Task: estimate the PBEsol result for ZnIn4P4Se in R3m.
Answer: theoretical lowest direct bandgap 0.508 eV

Task: estimate the r2SCAN result for Na2SeO4 in Cmcm.
Answer: harmonic mean of the directional hole effective masses 3.221 m0

Q: What does AM05 give for TaCr2 in P63/mmc (remark: doubtful: it includes the strain energy of another functional's geometry)?
A: The E_f is -0.1 eV/atom.
Measurements on TaCr2 (Fd-3m) find a formation enthalpy of -26.99 kJ/mol (298 K, heat capacity combined with earlier thermochemical measurements).

Q: What does PBEsol give for W2RuCo2Si4 in P3m1?
A: The wavenumber of the lowest-lying optical phonon at the Brillouin zone centre (negative if imaginary) is 84.85 cm⁻¹.

Q: What does PBEsol give for TcAgF6 in R-3?
A: The theoretical VBM–CBM gap is 0.0 eV.

Task: estimate the SevenNet-0 (machine-learned potential) result for ZrTa4 in Fmmm (remark: doubtful: it relaxed to a cell whose proportions differ from the given one's by over 8%; without LO-TO splitting).
Answer: highest Γ-point phonon frequency 130 cm⁻¹

Q: What does PBEsol give for Cs2NaLi2Br5 in P1?
A: The CBM effective mass is 0.36 m0.

Task: estimate the HSE06 result for MnRh5Cu2 in I4/mmm ((100) biaxial strain, ε_∥ = +1.6%, ε_⊥ = 0).
Answer: theoretical VBM–CBM gap 0.0 eV

Q: What does PBEsol+DMFT give for Sc4RuCo in P4/mmm (+1.5% biaxial strain parallel to (001))?
A: The largest lasting magnetic moment of any d shell in the paramagnetic regime is 0.466 Bohr magnetons, the maximum equal-time d-shell moment is 1.459 Bohr magnetons and the quasiparticle mass enhancement is 1.371.

Q: What does HSE06 give for ZrPdNiAl in P-6m2?
A: The theoretical VBM–CBM gap is 0.0 eV.

Task: estimate the r2SCAN result for Ba4Ge in I4/m.
Answer: ρ 4.016 g/cm³, average nearest-neighbour interatomic distance 3.393 Å, unit cell dimension a 10.90 Å, unit cell dimension c 4.328 Å and avg. NN distance at the Ge site (8 neighbors) 3.393 Å

Task: estimate the BEEF-vdW result for TaSn4S6Se4 in P3m1 (remark: doubtful: it includes the strain energy of another functional's geometry).
Answer: E_f -0.4 eV/atom

Q: What does PBEsol give for NaSmSe2 in R-3m?
A: The E_f is -1.5 eV/atom.

Task: estimate the r2SCAN result for CV2 in P-3m1 (-1% biaxial strain parallel to (11-20)).
Answer: (11-20) out-of-plane strain 0.563 %

Q: What does r2SCAN give for Sr2AuGa in Amm2?
A: The V/N is 31 Å³ per atom.

Q: What does LDA give for TaV2Ge2 in P4/mbm (+2% [100] uniaxial strain, lateral dimensions fixed)?
A: The electronic DOS in a window of about ±0.2 eV centered on the Fermi energy is 0.828 states/eV per atom, the strain energy per atom is 2.602 meV/atom and the applied uniaxial stress (σ > 0 for tension) is 4.212 GPa.

Task: estimate the PBEsol result for Ti3TaAl2N2 in P-3m1 (uniaxially strained by -1% along [11-20]).
Answer: electronic DOS in a window of about ±0.4 eV centered on the Fermi energy 0.386 states/eV per atom, strain energy per atom 1.193 meV/atom and applied uniaxial stress (σ > 0 for tension) -3.015 GPa

Task: estimate the PBEsol+DMFT result for NbVCl6 in Fm-3m.
Answer: largest lasting magnetic moment of any d shell in the paramagnetic regime 2.919 Bohr magnetons and maximum equal-time d-shell moment 3.014 Bohr magnetons

Q: What does r2SCAN give for Nb8Ni3Pt in C2/m?
A: The Θ_D (elastic) is 350.0 K.

Task: estimate the LDA result for L21 Co2FeSi (uniaxially strained by +3% along [111]).
Answer: total magnetic moment per atom 1.2 μB per atom
In the lab, unstrained Co2FeSi (L2_1 Heusler, Fm-3m) shows a saturation moment per atom of 1.492 μB (5 K, SQUID magnetometry).

Q: What does r2SCAN give for Co2B (dicobalt boride) in I4/mcm?
A: The E_f is -0.2 eV/atom.

Task: estimate the PET-OMat-S (machine-learned potential) result for Pb4CdSe2Te3 in I4mm.
Answer: wavenumber of the lowest-lying optical phonon at the Brillouin zone centre (negative if imaginary) -38.50 cm⁻¹

Q: What does r2SCAN give for Mg3Pb4S3Se4 in R3m (remark: doubtful: it includes the strain energy of another functional's geometry)?
A: The E_f is -1.0 eV/atom.

Task: estimate the r2SCAN result for PdPtNi2Si4 in P1 (P1 configuration, 67% heteroatomic pairs).
Answer: electronic DOS in a window of about ±0.4 eV centered on the Fermi energy 0.294 states/eV per atom and relative energy vs. Pm ordering -1.957 meV/atom